Computed values

As₄HfNi₃PdTiZr (space group Pm, no. 6) by DFT-r2SCAN -> electron occupation of the 3d subshell per nickel atom 8.9, EF-referenced center of mass of the occupied Ni 3d partial DOS -2.28 eV, electron occupation of the 4d subshell per palladium atom 9.2, EF-referenced center of mass of the occupied Pd 4d partial DOS -3.88 eV, electron occupation of the 4s subshell per arsenic atom 1.6, EF-referenced center of mass of the occupied As 4s partial DOS -12.25 eV
CsI₆LiTe (space group P312, no. 149) by r2SCAN+rVV10 -> average Bader charge of Cs 0.84 e, average Bader charge of Li 0.90 e, average Bader charge of Te 0.95 e, average Bader charge of I -0.45 e
TlCo2SbCl8 (space group C2/m) by r2SCAN+U+rVV10 -> shortest Co–Cl bond length 2.21 Å, shortest Sb–Cl bond length 2.63 Å, shortest Tl–Cl bond length 3.23 Å
intermetallic Zr₅Ni (space group P4/mmm, no. 123) by DFT-r2SCAN (remark: metallic, and in good metals electrons carry most of the heat) -> B/G ratio 2.62, longitudinal acoustic velocity 4.78 km s⁻¹, shear-wave speed cs 2.40 km s⁻¹, average speed of sound 2.69 km s⁻¹, Debye temperature θD 291 K, κ_min 0.70 W/(m K)
calcium ruthenium gallium carbide CaRu₂GaC (space group Cmcm, no. 63) by DFT-r2SCAN -> electron occupation of the 2p subshell per carbon atom 3.1, EF-referenced center of mass of the occupied C 2p partial DOS -4.20 eV
barium iridium boride BaIr₂B₂ (space group I4/mmm, no. 139) by DFT-r2SCAN -> shortest Ir–B bond length 2.11 Å, shortest Ba–Ir bond length 3.48 Å
intermetallic BaPt₂Ga₂ (space group Fddd, no. 70) by DFT-r2SCAN -> electron occupation of the 5p subshell per barium atom 6.0, EF-referenced center of mass of the occupied Ba 5p partial DOS -13.68 eV, electron occupation of the 5d subshell per platinum atom 9.1, EF-referenced center of mass of the occupied Pt 5d partial DOS -3.50 eV, electron occupation of the 4s subshell per gallium atom 1.3, EF-referenced center of mass of the occupied Ga 4s partial DOS -6.70 eV
potassium iridium oxide K₃IrO₅ (space group P3₁21, no. 152) by DFT-HSE06 -> largest sphere-integrated Ir moment magnitude 0.65 Bohr magnetons, largest sphere-integrated O moment magnitude 0.37 Bohr magnetons
nickel tin germanide Ni₉SnGe₂ (space group P4/mmm, no. 123) by DFT-r2SCAN -> density of states at the Fermi level 0.45 per eV per atom
cesium magnesium zinc fluoride Cs₂MgZnF₆ (space group R3̄m, no. 166) by DFT-r2SCAN -> formation energy relative to the convex hull 10 meV atom⁻¹, cohesive energy of the solid 4.12 eV per atom, theoretical density 4.91 g/cc
intermetallic AgAu₄In (space group Cmmm, no. 65) by DFT-r2SCAN -> Im ε_inter at ħω = 0.5 eV 46, Im ε_inter at ħω = 0.75 eV 29, Im ε_inter at ħω = 1 eV 23, Im ε_inter at ħω = 1.25 eV 15, Im ε_inter at ħω = 1.5 eV 12, Im ε_inter at ħω = 2 eV 7.1
F₄H₇N (space group R3c, no. 161) by r2SCAN+rVV10 -> volume per atom 8.1 Å3/atom; vs experiment: volume 8.76 Å³/atom (diffraction)
thallium nickel manganese fluoride Tl₃NiMn₂F₉ (space group P3̄m1, no. 164) by r2SCAN+U shifted to the HSE06 gap -> direct absorption edge (α = 1 μm⁻¹) 4.67 eV, calculated absorption onset energy minus bandgap 0.12 eV, direct absorption edge (α = 10 μm⁻¹) 5.16 eV, direct-transition absorption coefficient α(589 nm) 0.00 per μm, η_max of an ideal 0.5 μm thick solar cell (direct transitions only) 0.0 %
strontium bismuth antimonide Sr₁₀Bi₃Sb₃ (space group P6̄2m, no. 189) by r2SCAN+rVV10 -> shear modulus μ 22.3 GPa, elastic modulus 54.5 GPa, Poisson's coefficient ν 0.22, theoretical density 5.24 g/cc, bulk modulus 31.0 GPa, universal anisotropy index A^U 0.56
intermetallic Zn₇In (space group Fm3̄m, no. 225) by DFT-r2SCAN -> plasma energy 11.59 eV, Fermi velocity vF (rms) 16.7 ×10⁵ m/s, bulk resistivity × electron mean free path 6.24 ×10⁻¹⁶ Ω m²
α-Zn2P2O7 (space group C2/c) by DFT-r2SCAN -> B/G ratio 2.13, longitudinal acoustic velocity 6.55 km s⁻¹, shear-wave speed cs 3.52 km s⁻¹, average speed of sound 3.93 km s⁻¹, Debye temperature θD 525 K, κ_min 1.5 W/(m K)